As substituting for Ge (As_Ge) (next to 2 Ge and 2 Sn) in orthorhombic Sn3SiGe2 [Imm2] (25% As doping) was studied in DFT (LDA), where its mean density of states in a window of roughly ±0.4 eV centred on E_F equals 0.221 states/eV per atom.
orthorhombic CrSnO4 [Cmmm] was studied in DFT-PBEsol (remark: without LO-TO splitting), where its highest optical phonon frequency at Γ equals 757 cm⁻¹.
Within MACE-MPA-0 (machine-learned potential), W2Co2BAs [Pmn21] is found to have a cell volume per atom of 11.7 A^3/atom.
Within SevenNet-l3i5 (machine-learned potential), monoclinic ScAlO3 [C2/m] (remark: without LO-TO splitting) is found to have a highest optical phonon frequency at Γ of 754 cm⁻¹.
Within DFT (LDA), F substituting for O (F_O) (next to 1 In) in tetragonal Ba3In2O6 [I4/mmm] (16.7% F doping) (remark: doubtful) is found to have a theoretical largest energy gap near the Fermi level of 0.368 eV. In the lab, undoped Ba3In2O6 (tetragonal, I4/mmm) shows a band gap of 2.8 eV (powder).
The (11-20) surface of rhombohedral ordered In0.4Al0.6As [R3m] (4.1 Å slab) was studied in PET-OMAD-S (machine-learned potential), where its surface energy per unit area equals 0.57 J/m².
Within revPBE, NaCl-type SnSe (remark: doubtful: the k-points may have missed a band edge, or a crossing of bands) is found to have a theoretical energy gap between occupied and unoccupied states of 0.088 eV.
Within DFT-r2SCAN, In3GaTe2Se2 [C2] is found to have a shortest interatomic distance d_min of 2.443 Å.
A neutral Sc vacancy defect (v_Sc) in tetragonal Sc2AlN3 [I4/mmm] (periodic cell with 30 atoms) was studied in DFT-PBE (remark: doubtful: the moment doesn't fit the electron count, so bands are partly filled on this k-mesh), where its net spin magnetisation per cell equals 0.526 Bohr magnetons and its largest local magnetic moment (spin contribution) equals 0.080 Bohr magnetons.
Within DFT-r2SCAN, ilmenite NiTiO3 [R-3] is found to have a cell volume per atom of 10.0 A^3/atom. When it is measured, the volume is 10.08 Å³/atom (diffraction).
Within DFT-HSE06, the (11-20) surface of rhombohedral NaAgClBr [R3m] (6.2 Å slab) is found to have an ionisation energy of 6.50 eV.
Within SevenNet-0+D3(BJ) (machine-learned potential), WZ AlAs is found to have a cell volume per atom of 22.8 A^3/atom. Measurements on AlAs (F-43m) find a volume of 22.67 Å³/atom (diffraction).